Simulation summary

crystal, space group, case, method, cell volume per atom [Å^3/atom], experiment
Cu3Au-type Ir3Nb, -, +1% uniaxial strain along [111], DFT-PBEsol, 15, unstrained Ir3Nb (Pm-3m): volume = 14.72 Å³/atom (diffraction)
Rh2ZnAl, P4/mmm, -, DFT-PBEsol, 13, -
TiAl3-type Pd3In, I4/mmm, -1% biaxial strain in the (110) plane, DFT (LDA), 15, -
GeSn4Te5, No. 79, -, HISS, 31, -
HfSe10Ti4, No. 164, -, rVV10, 23, -
AlLiY4Zn2, No. 166, -, PET-OMAD-S (machine-learned potential), 23, -
α-CO, No. 198, at 1.5 GPa, HSE06+D3, 18, -
TiMo3S4Te4, P3m1, -, rVV10, 23, -
GaAl3As2PSb, Pm, +1% biaxial strain in the (001) plane, DFT-PBEsol, 24, -
Ag4InS8Y3, No. 12, -, DFT-PBEsol, 26, -
zinc-blende InSb, -, +4.5% biaxial strain in the (111) plane, DFT (LDA), 36, unstrained InSb (F-43m): volume = 34.12 Å³/atom (diffraction)
Lu3P6YZr2, No. 38, +0.75% biaxial strain in the (010) plane, PET-OMAD-S (machine-learned potential), 20, -